Computed values

With DFT (LDA), we obtain for Mg4CdHgSn2Se8 (Pm) (remark: doubtful: it includes the strain energy of another functional's geometry) a formation energy of -0.76 eV per atom.
Calculations on α-TeVO4 (P21/c) (+1.5% biaxial strain in the (100) plane) with DFT-r2SCAN yield a lattice constant a of 5.049 Å, a lattice constant b of 5.005 Å, a lattice constant c of 12.85 Å, a density of 5.176 g/cm³, a mean distance to the nearest neighbour of 1.844 Å and a shortest distance from V to its first shell of neighbours of 1.708 Å. In the lab, TeVO4 (beta, monoclinic, P21/c) shows a = 4.392, b = 13.515 Å (single crystal, 10 K, single-crystal neutron diffraction, on the paper's own axes).
Calculations on MoGe2 (P6222) with DFT-HSE06 yield a bulk modulus of 189 GPa.
With DFT-PBEsol, we obtain for scheelite-type lead tungsten oxide a calculated smallest direct gap of 3.193 eV. When PbWO4 (I41/a) is measured, the band gap is 3.9 eV (scheelite).
Calculations on CoNi (C2/m, monoclinic) with DFT (LDA) (remark: doubtful: it includes the strain energy of another functional's geometry) yield an energy relative to the P4/nmm structure of 10.77 meV/atom.
Calculations on GaNbF8 (Amm2, orthorhombic) (same cell size and shape as InNbF8) with r²SCAN+D3(BJ) yield a calculated smallest direct gap of 3.805 eV.
With DFT-r2SCAN, we obtain for Zr4N5 (I4/m, tetragonal) (+0.8% biaxial strain parallel to (001)) a volume of 13.2 Å³ per atom.
With PET-OMat-S (machine-learned potential), we obtain for In4Sb3PS4 (Cm, monoclinic) (remark: doubtful: it relaxed to a cell whose proportions differ from the given one's by over 8%) a volume of 28.2 Å³ per atom.
With DD-r²SCANH, we obtain for C6F4Cl2 (P21/c) a calculated smallest direct gap of 7.169 eV.
Calculations on AlGaS3 (Pmm2, orthorhombic) with DFT-PBEsol yield a calculated smallest direct gap of 1.587 eV.
Calculations on wurtzite zinc monosulfide with DFT-PBEsol yield a mean electron effective mass of 0.17 electron masses. In the lab, it shows an electron mass of 0.28 m_e (experimental value quoted from Madelung's 1992 compilation).
With r²SCAN+D3(BJ)-ATM, we obtain for C6H6IP (P21/m, monoclinic) a hole mass (harmonic mean over directions) of 3.056 m_e.
Calculations on Ca3SnSe4 (P4/mmm, tetragonal) with MACE-MPA-0 (machine-learned potential) yield a bulk modulus of 47 GPa.
With AM05, we obtain for Ni4AgSe8 (F-43m, cubic) a density of states within about 0.4 eV of the Fermi level of 0.595 states/eV per atom.
Calculations on MgHf4N5 (I4/m, tetragonal) with DFT-r2SCAN yield a formation energy of -1.93 eV per atom.
Calculations on Bi2TeO6 (Cmce, orthorhombic) (-1% biaxial strain parallel to (100)) with DFT-r2SCAN yield a lattice constant a of 5.418 Å, a lattice constant b of 16.48 Å, a lattice constant c of 5.333 Å, a density of 8.947 g/cm³, a mean distance to the nearest neighbour of 2.056 Å and a shortest distance from O to its first shell of neighbours of 1.865 Å.
Calculations on LaAlP2O6 (R-3m, rhombohedral) (under 15 GPa) with DFT-r2SCAN (remark: doubtful) yield a mean electron effective mass of 2.99 electron masses.
Calculations on La2In2Ge2O (I4/mmm, tetragonal) with PBEsol+SOC yield a density of states within about 0.2 eV of the Fermi level of 0.535 states/eV per atom.
With DD-PBE0, we obtain for TlCdF3 (Pm-3m) a calculated band gap of 6.34 eV.
With PET-MAD-S 1.6 (machine-learned potential), we obtain for ordered Sn0.6Ge0.4 (Cm, monoclinic) (applied [100]–[010] shear of +2.4%) an energy relative to the unstrained cell of 0.775 meV/atom and a shear stress of 0.412 GPa.
With DFT-PBEsol, we obtain for Hf5ZrMnMg5 (Imm2, orthorhombic) a formation energy of 0.14 eV per atom.
Calculations on Ta2RuPt (Cmmm) with DFT-r2SCAN yield a longest distance from Pt to its first shell of neighbours of 2.921 Å.
With DFT-HSE06, we obtain for Sn3CuAg2 (R-3c, rhombohedral) a formation energy of 0.08 eV per atom.
Calculations on TiCu2Al (Fm-3m, cubic) with SevenNet-0 (machine-learned potential) yield an elastic constant C11 of 126.7 GPa, an elastic constant C12 of 141.5 GPa and an elastic constant C44 of 44.42 GPa.
With DFT (LDA), we obtain for ordered Hg0.25Zn0.75S (P3m1, trigonal) a mean electron effective mass of 0.11 electron masses.
Calculations on Ni2Ag6In (Immm, orthorhombic) with DFT-HSE06 yield a volume of 16.4 Å³ per atom.
With SCAN+rVV10, we obtain for Al5GaP5As (Pmm2, orthorhombic) a calculated band gap of 1.71 eV.
With LAK, we obtain for BaNiTe2O8 (R-3, rhombohedral) a calculated band gap of 1.60 eV.
Calculations on Mo4ReS9Te (Cm, monoclinic) (-2.4% biaxial strain in (001), no Poisson relaxation) with HSE06+D3(BJ) yield a net magnetic moment of 0.06 μB per atom.
With DFT-PBEsol, we obtain for TiRh5 (Cmmm) a density of states within about 0.2 eV of the Fermi level of 1.058 states/eV per atom.
With PBEsol+DMFT, we obtain for VReFe4 (F-43m, cubic) (+2% biaxial strain parallel to (001)) a calculated band gap of 0.00 eV.
With DFT-r2SCAN, we obtain for Mn4CoAl5 (P4/mmm, tetragonal) (-0.5% biaxial strain parallel to (001)) a reflectance at 589 nm of 49.67 %, a refractive index at 589 nm of 2.617, an extinction coefficient at 589 nm of 2.778, a refractive index at 193 nm of 2.019 and an extinction coefficient at 193 nm of 2.337.